Calculated properties

Gd2O3 (gadolinia) [P-4m2, tetragonal] by PET-OMat-S (machine-learned potential) → shear modulus (Hill average) 42.98 GPa, Young's modulus (Hill average) 113.2 GPa, elastic constant C11 171.6 GPa, elastic constant C12 92.04 GPa, elastic constant C13 54.11 GPa, elastic constant C33 184.5 GPa; vs expt.: Gd2O3 (C2/m): shear modulus = 58.8 GPa (polycrystal, room-temperature moduli extrapolated linearly to zero porosity); Gd2O3 (phase not stated): Young's modulus = 124 GPa (ceramic, containing about 2% Tb, sintered at 1500 C)
Co2CuAl [P4/mmm] by EAM (force field) → shear modulus (Hill average) 39.07 GPa, Young's modulus (Hill average) 105.0 GPa, Poisson's ratio (Hill average) 0.344, longitudinal speed of sound in a polycrystal 4.846 km/s, transverse speed of sound in a polycrystal 2.364 km/s, elastic Debye temperature 341.8 K
Ge2Si [P3m1, trigonal] by DFT-PBEsol → shear modulus (Hill average) 51.96 GPa, Young's modulus (Hill average) 125.5 GPa, elastic constant C11 148.0 GPa, elastic constant C12 38.02 GPa, elastic constant C13 29.35 GPa
ordered Zr0.8Ti0.2O2 [R-3m, rhombohedral] by SevenNet-l3i5 (machine-learned potential) → shear modulus (Hill average) 85.52 GPa, Young's modulus (Hill average) 228.8 GPa, elastic constant C11 341.4 GPa, elastic constant C12 165.2 GPa, elastic constant C13 197.7 GPa, elastic constant C33 310.1 GPa